crystal; space group; case; experimental value; method; remark; result
pyrite-type manganese disulfide; -; -; bulk modulus = 76 GPa (hauerite, static compression); r2SCANh; -; bulk modulus 68 GPa
delafossite cuprous ferrite; R3̄m; -; ordered moment = 4.4 μB (delafosite, for Fe); r2SCANh; -; μ_spin(Fe) 3.99 Bohr magnetons
K2PdSe10; Pbam; on the r2SCAN+rVV10 structure; -; hybrid DFT (HSE06); -; computed electronic band gap 1.61 eV
monoclinic KAsSe₂; Cc; -; -; PBE0; -; computed smallest direct band-gap energy Eg,dir 3.18 eV
monoclinic strontium magnesium fluoride (SrMgF₄); P2₁; -; -; AM05; -; computed electronic band gap 6.88 eV
monoclinic GdCOB (Ca₄GdO(BO₃)₃); Cm; -; -; hybrid DFT (HSE06); in its own antiferromagnetic order; magnetic moment 0.00 μB/atom
samarium aluminate perovskite; -; -; volume = 10.46 Å³/atom (diffraction); SCAN; -; mean atomic volume 10.4 Å^3/atom
orthorhombic antimony selenoiodide (SbSeI); Pnma; -; SbSeI (Pnma): highest zone-centre phonon = 206 cm⁻¹ (film, Raman scattering); MS2; without LO-TO splitting; highest Γ-point phonon frequency 216 1/cm
NaYbP2S6; P-1; -; -; hybrid DFT (HSE06); -; mean atomic volume 22.6 Å^3/atom
BaZnF4; Cmc21; -; volume = 14.79 Å³/atom (10 K, diffraction); r2SCANh; -; mean atomic volume 14.7 Å^3/atom
tetragonal Na₃WO₄Cl; P4/nmm; -; a = 7.518, c = 5.36 Å (293 K, diffraction); revTPSS; -; "lattice parameter a 7.563 Å; cell parameter along the c axis 5.381 Å"
rutile nickel fluoride; -; -; bulk modulus = 120.71 GPa (rutile, 300 K, adiabatic, Hill average from single-crystal elastic constants, ultrasonic pulse); rev-vdW-DF2; -; bulk modulus 116 GPa
cubic cesium tellurium iodide (Cs₂TeI₆); Fm3̄m; geometry optimized at the r²SCAN+rVV10 level; band gap = 1.5 eV (indirect); r2SCANh; -; computed electronic band gap 1.86 eV
tetragonal cesium silver telluride (CsAg₅Te₃); P4₂/mnm; geometry optimized at the r²SCAN+rVV10 level; -; PBEsol-1/2; -; computed smallest direct band-gap energy Eg,dir 0.63 eV
C15b ZrNi₅; -; -; formation enthalpy = -0.3625 eV/atom (powder, calorimetry); hybrid DFT (HSE06); -; E_f -0.32 eV atom⁻¹
beta-NaFeO2-type zinc germanium nitride; -; -; -; revPBE+D3; -; E_f -0.22 eV atom⁻¹
trigonal rubidium iron molybdate (RbFeMo₂O₈); P3̄m1; -; -; r2SCAN+U; the highest polar mode's; transverse optical phonon frequency at the Γ point 972 1/cm
chalcopyrite zinc germanium arsenide; -; -; volume = 22.40 Å³/atom (diffraction); PBE0; -; mean atomic volume 22.7 Å^3/atom
cesium silver bismuth chloride double perovskite; -; -; a = 10.793 Å (cubic double perovskite, single crystal, 298 K, single-crystal X-ray diffraction); vdW-DF3-opt2; -; lattice parameter a 10.725 Å
iridarsenite (iridium diarsenide); -; -; -; MS2; -; E_f -0.52 eV atom⁻¹
La3Te4; I-43d; -; volume = 31.88 Å³/atom (diffraction); rev-vdW-DF2; -; mean atomic volume 31.8 Å^3/atom
L12 PtCu₃; -; -; -; BEEF-vdW; -; mean atomic volume 13.3 Å^3/atom
orthorhombic barium mercury selenide (BaHgSe₂); Pmc2₁; geometry optimized at the r²SCAN+rVV10 level; band gap = 1.56 eV (optical diffuse reflectance spectroscopy); hybrid DFT (HSE06); -; computed smallest direct band-gap energy Eg,dir 1.62 eV
hexagonal platinum boride (Pt₂B); P6₃/mmc; -; -; r2SCAN+D3; -; mean atomic volume 12.6 Å^3/atom
rock-salt AgBr; Fm-3m; -; zone-centre LO phonon = 133 cm⁻¹; RPBE; -; "ω_max(Γ) with LO-TO splitting 105 1/cm; longitudinal optical phonon frequency at the Γ point 105 1/cm"
Be3Mn4Si3O12S; P-43n; -; volume = 12.14 Å³/atom (diffraction); optB88-vdW; -; mean atomic volume 12.3 Å^3/atom
211 MAX phase Nb₂AlC; -; -; -; hybrid DFT (HSE06); -; "elastic stiffness constant C33 313 GPa; elastic stiffness constant C44 152 GPa; elastic stiffness constant C66 116 GPa"
B19 TiPd; Pmma; -; a = 4.55 Å (powder, X-ray diffraction, on the paper's own axes); vdW-DF-cx; -; "lattice parameter a 4.538 Å; lattice parameter b 2.760 Å; cell parameter along the c axis 4.840 Å"
ferroelectric tin thiohypodiphosphate; -; structure relaxed at the r²SCAN level; -; LC-ωPBE; -; computed smallest direct band-gap energy Eg,dir 7.38 eV
olivine-type lithium nickel phosphate; -; -; volume = 9.81 Å³/atom (diffraction); MS2; -; mean atomic volume 9.7 Å^3/atom
SrB6; Pm-3m; on the HSE06 structure; band gap = 1.15 eV (cubic hexaboride, single crystal, ARPES); QSGW; -; computed electronic band gap 0.97 eV
cubic erbium cadmium sulfide (Er₂CdS₄); Fd3̄m; -; a = 11.135 Å (spinel); AM05; -; lattice parameter a 11.079 Å